Task: estimate the GGA-PBEsol result for COTi$_2$ in #166 (-1% biaxial strain in the (11-20) plane).
Answer: volume 10 Å³/atom

Q: What does LAK give for ordered LiI$_{0.5}$Br$_{0.5}$ in P4/mmm (remark: doubtful; without LO-TO splitting)?
A: The top optical phonon is 245 cm-1.

Task: estimate the r²SCAN result for Fe3Co2Ni in P4/mmm.
Answer: net moment 2.2 μB/atom

Task: estimate the MACE-MPA-0 (machine-learned potential) result for Hf$_3$Nb$_2$O$_{10}$ in #139.
Answer: elastic constant C44 50.05 GPa, Poisson's ratio (Hill average) 0.340, longitudinal speed of sound in a polycrystal 6.639 km/s, transverse speed of sound in a polycrystal 3.271 km/s and elastic Debye temperature 494.7 K

Q: What does LDA give for O$_3$PbSn$_2$ in #129 (-1.5% uniaxial strain along [001])?
A: The volume is 17 Å³/atom.

Q: What does GLLB-SC give for LiAsO3 in R-3c (+1.5% biaxial strain in the (0001) plane) (remark: doubtful)?
A: The hole mass (harmonic mean over directions) is 2.096 m_e.

Task: estimate the MACE-MPA-0 (machine-learned potential) result for Zr6AlSiC4 in P-6m2.
Answer: volume 16 Å³/atom

Q: What does GGA-PBE give for CuO$_2$Tl in #166 (at 6 GPa)?
A: The volume is 13 Å³/atom.

Task: estimate the BLYP result for InN$_2$Sc in #8 (-2.25% uniaxial strain along [010]).
Answer: volume 13 Å³/atom

Q: What does GW (G0W0@PBE) give for AlBN$_2$ in #115 (+2.4% shear strain between [100] and [001])?
A: The computed smallest direct gap is 4.504 eV.

Q: What does PET-OMat-S (machine-learned potential) give for Li2Y in Fd-3m?
A: The longitudinal speed of sound in a polycrystal is 3.642 km/s, the transverse speed of sound in a polycrystal is 1.770 km/s and the elastic Debye temperature is 206.0 K.

Q: What does PBE+D3(BJ) give for HfPtSe$_6$Ti in #156 (+3% biaxial strain in the (0001) plane)?
A: The energy relative to the unstrained cell is 16.74 meV/atom and the mean in-plane stress, positive in tension is 4.040 GPa.

Q: What does PET-MAD-S 1.6+D3(BJ) (machine-learned potential) give for Al$_3$As$_2$Sb in #44 (+0.8% uniaxial strain along [100])?
A: The lowest optical phonon at the zone centre (negative if imaginary) is 77.21 cm⁻¹.

Q: What does GGA-PBE give for RbN2 in I4/mmm?
A: The computed band gap is 0.0 eV.

Q: What does GGA-PBE give for Au$_3$Ga$_3$Hf$_2$ in #38 (-2.4% uniaxial strain along [001])?
A: The density of states within about 0.2 eV of the Fermi level is 0.491 states/eV per atom.

Task: estimate the PBE+D3(BJ) result for In$_4$SSe$_2$Te in #156 (remark: doubtful: the gap is so narrow that the bands may be inverted).
Answer: hole mass (harmonic mean over directions) 0.192 m_e

Q: What does GGA-PBEsol give for a nanosheet of Pt$_3$SSe$_4$Te (-0.8% uniaxial strain along a shortest lattice vector) (remark: doubtful)?
A: The ionization energy is 5.6 eV.

Task: estimate the PBEsol+D3 result for Cd$_3$MgS$_2$Se$_2$ in #156.
Answer: elastic Debye temperature 188.0 K

Q: What does GGA-PBEsol give for IrRu2Co in P-6m2?
A: The energy of formation is 0.1 eV/atom.

Task: estimate the r²SCAN result for CrTaO4 in I41md.
Answer: largest spin moment on one atom 2.838 μB

Task: estimate the GGA-PBE result for Nb$_2$O$_8$TiV in #12.
Answer: lattice constant a 9.477 Å, lattice constant b 6.022 Å, lattice constant c 4.742 Å, density 5.064 g/cm³, mean distance to the nearest neighbour 2.001 Å and β of the conventional cell 90.90 °

Task: estimate the GGA-PBEsol result for CaO$_3$Pb in #140.
Answer: lowest optical phonon at the zone centre (negative if imaginary) -200.7 cm⁻¹

Q: What does GGA-PBE give for L12 Pt3In in Pm-3m?
A: The bulk modulus is 197 GPa.

Q: What does GGA-PBEsol give for cubic BaSnO3 in Pm-3m (started as Pm-3m)?
A: The energy of formation is -2.3 eV/atom.

Task: estimate the r²SCAN result for FeNi$_4$Pt$_2$ in #166 (-2.4% biaxial strain in the (0001) plane).
Answer: computed band gap 0.0 eV

Task: estimate the GGA-PBEsol result for Fe3Co2Cu7 in P-4m2 (at 8 GPa).
Answer: volume 11 Å³/atom

Q: What does GGA-PBE give for a nanosheet of Bi$_4$GeSnTe$_8$ (+2% uniaxial strain along a shortest lattice vector, other dimensions held)?
A: The computed band gap is 0.4 eV.

Task: estimate the r²SCAN result for LaYAl2O6 in P4/mmm (at 4.5 GPa).
Answer: volume 10 Å³/atom

Q: What does LDA give for HfS$_2$ in #194 (remark: doubtful: it includes the strain energy of another functional's geometry)?
A: The energy relative to the octahedral (1T) structure is 213.2 meV/atom.

Task: estimate the HSE06@PBE result for WSeS in Cm (+2% biaxial strain in the (001) plane).
Answer: computed band gap 1.3 eV
When WSeS (P3m1) is measured, the optical gap is 1.89 eV (film, 1 layer, 4 K, reflectance contrast and photoluminescence).

Q: What does PET-OMAD-S (machine-learned potential) give for HfMoN$_2$ in #58 (+1% uniaxial strain along [010])?
A: The energy relative to the unstrained cell is 1.836 meV/atom and the uniaxial stress, positive in tension is 5.488 GPa.

Task: estimate the GFN1-xTB (tight binding) result for Ti4MoC5 in R-3m.
Answer: shear modulus (Hill average) 128.0 GPa, Young's modulus (Hill average) 325.0 GPa, elastic constant C11 415.5 GPa, elastic constant C12 151.6 GPa, elastic constant C13 152.3 GPa and elastic constant C33 372.8 GPa